NaScSi2O6 in C2/c; GW (G0W0 from r²SCAN); theoretical energy band gap 8.70 eV
LiLa₃Ti₂O₉ in No. 14; r²SCANh; theoretical energy band gap 4.11 eV
HgCd₃Se₄ in No. 215; HSE06 with spin-orbit coupling; theoretical energy band gap 0.93 eV
ZnBeO₂ in No. 122; HSE06; theoretical energy band gap 4.62 eV
NaAgV2O4F4 in P2/c; HSE06; theoretical energy band gap 3.11 eV
KAgZrTe₃ in No. 11; HSE06; theoretical energy band gap 0.67 eV
Bi₃ScS₆ in No. 11; HSE06; theoretical energy band gap 1.71 eV
Be3N2 in P63/mmc; HSE06; theoretical energy band gap 4.63 eV [experiment: Be3N2 (Ia-3): band gap = 3.8 eV (film, ellipsometry)]